Calculations on tetragonal PbSnO₂ in #99 (+1.2% (001) biaxial strain) with DFT-LDA (remark: without LO-TO splitting) yield a highest zone-center phonon of 434 cm-1. Calculations on rhombohedral ordered Cd₀.₅Hg₀.₅Se₀.₅Te₀.₅ in #160 with Stillinger-Weber (force field) (remark: without LO-TO splitting) yield a highest zone-center phonon of 240 cm-1. Calculations on monoclinic ordered Hf₀.₅Zr₀.₅O₂ in #7 ((001) in-plane biaxial strain of -2.4%, no out-of-plane cell relaxation) with PET-OMAD-S (machine-learned potential) (remark: without LO-TO splitting) yield a highest zone-center phonon of 749 cm-1. With DFT (PBE), we obtain for ZnTiO3 in Pna21 (+3% biaxial strain in the (001) plane, other dimensions held) (remark: without LO-TO splitting) a highest zone-center phonon of 752 cm-1. Calculations on B2NP in R3m (-0.8% biaxial strain in the (11-20) plane) with GFN1-xTB (tight binding) (remark: without LO-TO splitting) yield a highest zone-center phonon of 975 cm-1. With DFT (PBEsol), we obtain for orthorhombic ordered SnS₀.₅Se₀.₅ in #25 (-1.5% strain applied along the [010] axis) (remark: without LO-TO splitting) a highest zone-center phonon of 107 cm-1. With GFN1-xTB (tight binding), we obtain for TaW2MoS8 in P3m1 (remark: without LO-TO splitting) a highest zone-center phonon of 446 cm-1. Calculations on NbAs in I41md with PET-OMat-S+D3(BJ) (machine-learned potential) (remark: without LO-TO splitting) yield a highest zone-center phonon of 288 cm-1. In the lab, it shows a highest zone-centre phonon of 268.2 cm⁻¹ (non-centrosymmetric body-centred tetragonal (NbAs type), single crystal, 300 K, polarized micro-Raman).